DFT results

Within PET-OMat-S (machine-learned potential), a (1 0 0)-oriented hafnium titanate surface (I-4m2, #119) (d_slab = 3.9 Å) is found to have a surface energy of 0.63 J/m².

Within rev-vdW-DF2, a neutral vacancy on the I sublattice in CdI2-type iron(II) iodide (cell size N_atoms = 24) is found to have an average DOS within approximately ±0.4 eV of the Fermi level of 0.783 states/eV per atom, a spin polarization near the Fermi level of -31.47 %, a total spin moment m_s of the cell of 0.809 μ_B and a highest spin moment of any atom of 3.347 μ_B.

Within RPBE, a (11-20)-oriented PdPtSbSn surface (P3m1, #156) (d_slab = 8.2 Å) is found to have an average DOS within approximately ±0.2 eV of the Fermi level of 0.574 states/eV per atom.

Within LDA, Zn-site Ag in ilmenite-type zinc metagermanate (on 1 of 8 sublattice sites) (remark: doubtful: it includes the strain energy of another functional's geometry) is found to have a substitution energy of 4.05 eV.

Within PBE, a (10-10)-oriented B6N3AsP2 surface (P31m, #157) (d_slab = 4.3 Å) is found to have a vacuum work function of 5.19 eV.

a (1 0 0)-oriented niobium diphosphide surface (C2/m, #12) (d_slab = 11.6 Å) was studied in PBEsol, where its surface energy equals 2.44 J/m².

a (0 0 1)-oriented RuNiGeSi surface (P2_1, #4) (d_slab = 9.4 Å) was studied in SevenNet-0 (machine-learned potential), where its surface energy equals 1.07 J/m².

Si-site Ge (site 1 of 2) in hexagonal palladium silicide (16.7% Ge-doped) was studied in PBEsol, where its lattice constant a equals 6.505 Å, its c equals 3.442 Å, its mean distance between the dopant and its 9 nearest neighbours equals 2.625 Å and its per-atom volume change ΔV/V_0 equals 1.063 %.

The (11-20) surface of CdHgSSe (R3m) (4.2 Å film) was studied in LDA, where its valence band maximum below the vacuum level equals 5.86 eV.

Within SevenNet-l3i5 (machine-learned potential), a neutral Ag vacancy in CoAgAl2 (P4/mmm) (32-atom cell, from the pure elements) is found to have a ΔE_f of 0.10 eV.

A neutral vacancy on the La sublattice (site 1 of 2) in La3Al2GaO9 (P-3m1, #164) (45-atom supercell, elemental reference states) was studied in PBE, where its ΔE_f equals 11.41 eV.

Within PET-MAD-S 1.6 (machine-learned potential), Mg3Zn2CdS3Se3 (Cm, #8) is found to have an isotropic shear modulus μ (Hill approximation) of 22.16 GPa, a Young's modulus E in the Hill approximation of 58.74 GPa, a max. Γ phonon freq. (computed cell) of 345.7 cm-1, a mixing enthalpy with respect to R3m MgZnSSe and R3m MgCdSSe of -4.400 meV per atom, a ν_H of 0.325 and a longitudinal wave speed c_L in a polycrystal of 4.748 km s⁻¹.

Within HSE06, the (1 1 0) surface plane of stishovite (silica) (P4_2/mnm, #136) (d_slab = 15.0 Å) is found to have a calculated lowest direct band-gap energy E_dir of 5.556 eV. In the lab, bulk SiO2 (P42/mnm) shows an optical gap of 8.75 eV (single crystal, 290 K, optical absorption threshold).

Within PBEsol, a neutral N vacancy in ε-Ti2N (P42/mnm) (24-atom cell, Ti-rich) is found to have a ΔE_f of 0.30 eV.

A (001)-oriented film of CuAl5 (approximately 13 Å thick, {111} in cubic notation, with platinum replacing the outermost aluminum) was studied in r²SCAN, where its calculated VBM–CBM gap equals 0.00 eV.

Within PET-OMAD-S+D3(BJ) (machine-learned potential), Sn5S7Se3 (Cm, #8) is found to have an enthalpy of formation of -0.52 eV/atom.

Within PBE+D3(BJ), an atomically thin sheet of 14H-cadmium iodide (P3m1, #156) (2-layer-thick film) is found to have a cleavage energy of 0.22 J/m².

Li4InGa3Se8 (R3m) was studied in PBE (remark: doubtful: the gap is so narrow that the bands may be crossed or inverted), where its calculated VBM–CBM gap equals 0.02 eV.

Within PBEsol, In-site Hg in a sheet of InGaSe2 (on 1 of 8 sublattice sites) (remark: doubtful) is found to have a vacuum work function of 5.33 eV.

Within r²SCAN, the (001) surface of WGeSi (Cmcm) (9.2 Å film) (remark: doubtful: it includes the strain energy of another functional's geometry) is found to have a surface energy of 2.06 J/m².

Within r²SCAN, elpasolite Cs2NaScF6 (Fm-3m, #225) (remark: doubtful: it includes the strain energy of another functional's geometry) is found to have an enthalpy of formation of -3.58 eV/atom.

a (1 0 0)-oriented IrNiGe2 surface (Pmn2_1, #31) (d_slab = 3.6 Å) was studied in PBE, where its vacuum work function equals 4.65 eV.

Ge5C7 (Cm, #8) was studied in r²SCAN, where its average DOS within approximately ±0.4 eV of the Fermi level equals 0.162 states/eV per atom.

Within r²SCAN, a (100)-oriented film of SnGe (thickness: approx. 11 Å) is found to have a calculated VBM–CBM gap of 0.00 eV.